Computed values

## (110) alpha-Sn surface, hydrogen-terminated film, 11.6 Å thick
PBEsol results
calculated minimum direct band gap: 0.350 eV
measured: bulk Sn (α, Fd-3m): band gap = 0.0 eV (300 K)

## SrPbZrTiO6 (Pmm2)
MACE-MPA-0 (machine-learned potential) results
maximum zone-centre vibrational frequency of the computational cell: 736.4 1/cm

## (100) eta2-AlCu surface, 15.9 Å thick layer
r2SCAN results
γ_surf: 1.71 J/m^2

## (110) Heusler MnNi2Sb surface (Fm-3m), 8.4 Å thick layer
PET-OMat-S (machine-learned potential) results
γ_surf: 0.91 J/m^2

## ordered GaTe0.5Se0.5 (P-6m2), neutral Se_{i}, supercell size: 32 atoms, reference: pure elements
PBE+D3(BJ) results
remark: doubtful
formation energy E_f: 0.74 eV

## Fe3Pt, (111)-oriented slab, thickness ≈ 9 Å
PBE results
lattice constant a: 5.282 Å
avg. NN distance rNN: 2.612 Å
thickness d from the bottommost to the topmost atom: 6.461 Å

## (110) HfCoIrSi2 surface (Cmme), 9.5 Å thick layer
r2SCAN results
remark: doubtful
work function: 4.74 eV

## PdSe (P6_3/mmc)
PBEsol results
N(E) within ~0.4 eV of EF: 0.538 states/eV per atom

## LiAl5O8 (Pmna), neutral V_{O} (site 2 of 3), 28-atom simulation cell
HSE06@PBE results
calculated largest spacing between adjacent energy levels near the Fermi level: 3.759 eV
calculated E_LUMO − E_HOMO: 3.759 eV

## ordered Zr0.5Ti0.5O2 (Pmc2_1)
PBE results
lattice constant a: 3.902 Å
length of lattice vector b: 9.436 Å
unit-cell edge length c: 6.199 Å
mass density: 2.955 g/cm³
avg. NN distance rNN: 1.912 Å
shortest interatomic contact: 1.801 Å
measured: Zr0.5Ti0.5O2 (orthorhombic, Pbcn): density = 5.06 g/cm³

## InGa2Al2N5 (Cm), neutral In-on-Al antisite (site 2 of 2), 30-atom cell, from the pure elements
WC results
remark: doubtful: it includes the strain energy of another functional's geometry
formation energy E_f: 3.01 eV

## (110) D03 Fe3Ga surface, 8.0 Å thick layer
LDA results
N(E) within ~0.2 eV of EF: 0.983 states/eV per atom
spin polarization near EF: -38.86 %
maximum site-projected spin moment: 2.410 μ_B

## (110) L10 NiPt surface (P4/mmm), 9.6 Å thick layer
LDA results
remark: doubtful: it includes the strain energy of another functional's geometry
γ_surf: 2.65 J/m^2

## InGa5Al2Se8 (P3m1), Cl_{Se} (site 2 of 8), 4.17% Cl doping
PBE results
remark: doubtful: the moment doesn't fit the electron count, so bands are partly filled on this k-mesh
cell spin magnetic moment: 0.500 μ_B
maximum site-projected spin moment: 0.038 μ_B

## CrC (Fm-3m), Nb substituting for Cr, 1 in 16
PBE results
N(E) within ~0.4 eV of EF: 0.793 states/eV per atom
spin polarization near EF: 45.04 %
cell spin magnetic moment: 21.08 μ_B
maximum site-projected spin moment: 1.349 μ_B

## BiSbTe3 (P2/m), nanosheet, layer count 2
PBE+D3(BJ) results
hole conductivity effective mass (directional harmonic mean): 0.198 m0

## NaLiY2O4 (P2_1), neutral V_{O} (site 1 of 4), supercell size: 32 atoms, reference: pure elements
PBE results
remark: doubtful: it includes the strain energy of another functional's geometry
formation energy E_f: 6.46 eV

## Nb2C (P-3m1), (10-10) surface, 5.4 Å film
PBE results
γ_surf: 3.04 J/m^2

## wurtzite ZnO (P63mc), (10-10) surface, 11.2 Å film
PBEsol results
ionization energy: 5.85 eV
measured: ionisation energy = 7.82 eV ((10-10) face)

## RuWO5 (Amm2), F_{O} (next to 2 Ru and 1 W), 5% F doping
LDA results
N(E) within ~0.4 eV of EF: 0.228 states/eV per atom

## (100) TiTaGe2Si2 surface (C2), 6.4 Å thick layer
PBEsol results
work function: 4.30 eV

## ordered Zr0.5Ti0.5Si2 (Amm2), Al_{Si} (site 4 of 4), 1-in-20 replacement
LDA results
remark: doubtful: it includes the strain energy of another functional's geometry
substitutional energy: 0.11 eV

## Li2ScAg2 (C2/m)
PBEsol results
lattice constant a: 9.035 Å
length of lattice vector b: 4.088 Å
unit-cell edge length c: 6.294 Å
mass density: 5.459 g/cm³
avg. NN distance rNN: 2.704 Å
angle β between the conventional lattice vectors a and c: 134.1 °

## Ba4FeNiO8 (Pc), neutral O vacancy (site 4 of 8), 28-atom cell, from the pure elements
r²SCAN+rVV10 results
remark: doubtful: it includes the strain energy of another functional's geometry
formation energy E_f: 1.38 eV